LiAlSnPbO6 in R3 | GGA-PBEsol | Debye temperature from elastic constants: 483.8 K
Cl₅In₃Na₂ in C2/m, No. 12 | GGA-PBEsol (remark: doubtful: two programs disagree under PBEsol) | calculated energy gap: 1.58 eV
Sr2MnO2Cl2 in I4/mmm, +0.8% uniaxial strain along [001] | r²SCAN | a: 4.148 Å | length of lattice vector c: 15.26 Å | ρ: 4.214 g/cm3 | mean nearest-neighbour distance: 2.437 Å | shortest Mn–X distance (X in the first shell): 2.074 Å | largest Mn–ligand distance in the first coordination shell: 2.074 Å; vs measured: unstrained Sr2MnO2Cl2 (I4/mmm): a = 4.092, c = 14.938 Å (150 K, neutron powder diffraction)
stannite Cu2CdGeSe4 in I-42m | r²SCAN | ρ: 5.637 g/cm3 | mean nearest-neighbour distance: 2.440 Å | a: 5.777 Å | length of lattice vector c: 11.09 Å | ⟨d⟩ from the Se site to its 4 NNs: 2.474 Å; vs measured: density = 5.707 g/cm³ (stannite, 300 K, X-ray), a = 5.749, c = 11.056 Å (stannite, 300 K)
AgCaCsTe₂ in I4̄m2, No. 119 | PET-OMat-S+D3(BJ) (machine-learned potential) | compression modulus: 19 GPa
AlAsB₂P₂ in I4̄m2, No. 119, +2% (001) biaxial strain | PBEsol on HSE06 bands + spin-orbit coupling | μ_n (300 K, normal to strain plane): 22.12 cm²/Vs | p-type carrier mobility at 300 K (orientational average): 899.6 cm²/Vs | 300 K average hole mobility in the plane of the applied strain: 927.1 cm²/Vs | component of the hole mobility tensor normal to the strained plane at 300 K: 844.5 cm²/Vs
Cl₆KPb₂Tl in R3, No. 146 | AM05 | calculated direct gap E_g,dir: 2.883 eV
CuNiTi in Cmcm, No. 63 | GGA-PBEsol | lowest q = 0 optical phonon frequency ν_opt (minus sign if imaginary): 94.32 cm⁻¹
Cd₂MgSeTe₂ in Imm2, No. 44 | LDA (remark: without LO-TO splitting) | ω_max(Γ): 270 cm⁻¹
Ni₂Si₂Zr in I4/mmm, No. 139 | r²SCAN | ρ: 6.484 g/cm3 | mean nearest-neighbour distance: 2.381 Å | a: 3.751 Å | length of lattice vector c: 9.642 Å | ⟨d⟩ from the Zr site to its 16 NNs: 2.975 Å; vs measured: a = 3.75, c = 9.68 Å (diffraction)
CGa₂NV₄ in P3̄m1, No. 164 | PET-MAD-S 1.6 (machine-learned potential) | compression modulus: 162 GPa
GaLaPdY in Amm2, No. 38 | HSE | formation energy from the elements: -0.81 eV atom⁻¹
Hg₃S₃SeTe₂Zn₃ in Cm, No. 8 | PET-OMat-S (machine-learned potential) | compression modulus: 47 GPa
CdGaSSb in R3m, No. 160, (112̄0)-plane biaxial strain: -2.4%, cell clamped out of plane | MS-PBEl | calculated direct gap E_g,dir: 0.439 eV
AlCuNbNi in F4̄3m, No. 216 | r²SCAN | lowest q = 0 optical phonon frequency ν_opt (minus sign if imaginary): 137.8 cm⁻¹
GaMg₂Ti in P4/mmm, No. 123 | HSE | calculated energy gap: 0.00 eV